{"compound": "LiGaSe2", "space_group": "I-42d", "expt.": "band gap 3.4 eV (powder, optical band gap)", "method": "HSE06@PBE", "theoretical widest gap near the Fermi level [eV]": 3.065, "theoretical gap between filled and empty levels [eV]": 3.065}
{"compound": "InH3O3", "space_group": "P63/m", "expt.": "InH3O3 (Im-3): formation enthalpy -895 kJ/mol, or -1.33 eV/atom (298 K)", "method": "GGA-PBEsol", "formation energy [eV/atom]": -1.2}
{"compound": "InAlSb2", "space_group": "I-42d", "system": "(110) facet, 4.5 Å thick", "method": "revPBE+D3(BJ)", "ionization energy [eV]": 4.7}
{"compound": "Ga-jadeite (NaGaSi2O6)", "method": "GGA-PBEsol", "mean distance from Si to its 4 nearest neighbours [Å]": 1.639}
{"compound": "PbCdTe2", "space_group": "R-3m", "system": "(11-20) facet, 9.0 Å thick", "method": "DFT-LDA", "theoretical band gap [eV]": 0.3}
{"compound": "GeSi4", "space_group": "Cm", "system": "neutral missing Ge atom (VGe) (site 1 of 2), 30-atom host supercell, Ge-rich regime", "method": "r²SCAN", "remark": "doubtful: it includes the strain energy of another functional's geometry", "formation energy [eV]": 3.9}
{"compound": "Pb4TeS2Se", "space_group": "Pmmm", "method": "LDA (VWN)", "remark": "doubtful: it includes the strain energy of another functional's geometry", "energy of mixing from Pb4S3Se and Pb4Te3Se in the Pmmm structure [meV/atom]": 43.55}
{"compound": "Al2PAs", "space_group": "P-4m2", "system": "(100) facet, 13.9 Å thick", "method": "PBE+D3", "electron affinity [eV]": 4.5}
{"compound": "Mg3H2Cl4", "space_group": "I4/mmm", "system": "(100) facet, 10.9 Å thick", "method": "GGA-PBEsol", "electron affinity [eV]": 3.3}
{"compound": "Ti2Si3C5", "space_group": "P3m1", "method": "HSE", "theoretical widest gap near the Fermi level [eV]": 1.949, "theoretical gap between filled and empty levels [eV]": 1.949}
{"compound": "Pt3Au", "space_group": "C2/c", "method": "GGA-PBE", "density of states within about 0.2 eV of the Fermi level [states/eV per atom]": 1.323}
{"compound": "rock-salt RbBr", "system": "(110) facet, 9.7 Å thick", "method": "DFT-LDA", "electron affinity [eV]": 1.3}